Calculated properties

La4MnOSe6 (P6_3mc, No. 186)
functional: DFT (r2SCAN)
cell volume per atom: 25 A^3/atom
lab value: volume = 24.31 Å³/atom (diffraction)

Cu3O6V (Cmc2_1, No. 36)
functional: DFT (r2SCAN)
cell volume per atom: 12 A^3/atom

bismuth tungstate (C2/m, No. 12)
functional: DFT (r2SCAN)
cell volume per atom: 14 A^3/atom
lab value: volume = 14.40 Å³/atom (diffraction)

CaN (C2/m, No. 12)
functional: DFT (r2SCAN)
cell volume per atom: 18 A^3/atom

CoCl2·2H2O (C2/m, No. 12)
functional: r²SCAN+U+rVV10
cell volume per atom: 12 A^3/atom
lab value: volume = 12.02 Å³/atom (5 K, diffraction)

alpha-zirconium sulfate
functional: DFT (r2SCAN)
cell volume per atom: 12 A^3/atom
lab value: volume = 11.60 Å³/atom (diffraction)

F2NbS2 (P-1, No. 2)
functional: r²SCAN+rVV10
cell volume per atom: 17 A^3/atom

Zr3Zn3N (Fd-3m)
functional: DFT (r2SCAN)
cell volume per atom: 16 A^3/atom